Simulation summary

formula, symmetry, case, lab value, functional, remark, result
ZrRuNiSi2, I-4m2, -, -, DFT-PBE, -, "density of states within about 0.2 eV of the Fermi level 0.495 states/eV per atom; Drude plasma energy (mean over directions) 4.458 eV; Drude plasma energy (in the basal plane) 3.841 eV; Drude plasma energy (along c) 5.487 eV; resistivity times mean free path, ρλ (mean over directions) 12.61 10⁻¹⁶ Ω m²; resistivity times mean free path, ρλ (in the basal plane) 15.87 10⁻¹⁶ Ω m²"
Nd2Co7C3, P6/mmm, -, -, DFT-PBE, -, lattice constant a 5.061 Å; lattice constant c 12.55 Å
mercury gallium sulfide, Ama2, biaxially strained by +1.2% in the (001) plane, unstrained HgGa2S4 (I-4): volume 22.21 Å³/atom (diffraction), DFT-PBEsol, -, volume 22.8 Å³/atom
Ti2MoPtSi4, Pm, pressurized to 4 GPa, -, DFT-PBEsol, -, lattice constant a 4.733 Å; lattice constant b 3.618 Å; lattice constant c 6.746 Å; density 7.253 g/cm³; mean distance to the nearest neighbour 2.457 Å
Co6PtNi, P-6m2, -1% strain applied along the [11-20] axis, -, EAM (force field), -, volume 11.3 Å³/atom
In4Al4P4Sb3As, R3m, biaxially strained by -0.5% in the (0001) plane, -, HSE06@PBE, -, calculated smallest direct gap 0.813 eV
greenockite (cadmium(II) sulfide), -, -, -, DFT (r2SCAN), -, lowest optical phonon at the zone centre (negative if imaginary) 42.34 cm⁻¹
ilmenite-type NaNbO3, R-3, -, NaNbO3 (Pbcm): bulk modulus 157.5 GPa (298 K), DFT (r2SCAN), -, bulk modulus 87 GPa
Cu4SiCS6, C2, -, -, DFT-PBE, -, hole mass (harmonic mean over directions) 0.677 m_e
MgCdSn2O4, Pm, -, -, MACE-MPA-0 (machine-learned potential), without LO-TO splitting, top optical phonon 480 cm-1
B2NP, R3m, biaxially strained by -1.6% in the (0001) plane, -, GFN1-xTB (tight binding), without LO-TO splitting, top optical phonon 970 cm-1
Pd2TeSeS2, Pc, +1.2% strain applied along the [001] axis, -, DFT-PBEsol, doubtful: it relaxed to a cell whose proportions differ from the given one's by over 8%, volume 21.3 Å³/atom
AlB2-type HfB2, P6/mmm, -3% uniaxial strain along [0001], -, DFT-PBE, without LO-TO splitting, top optical phonon 770 cm-1
elemental silicon, -, 2D slab, -, DFT-PBEsol, -, mean in-plane Young's modulus of the sheet 70.37 N/m
CoAgGaSb, Pmn21, -, -, PW91, -, density of states within about 0.2 eV of the Fermi level 0.604 states/eV per atom
Ti6Ni7Ga16, Fm-3m, -, -, DFT-PBEsol, -, volume 13.8 Å³/atom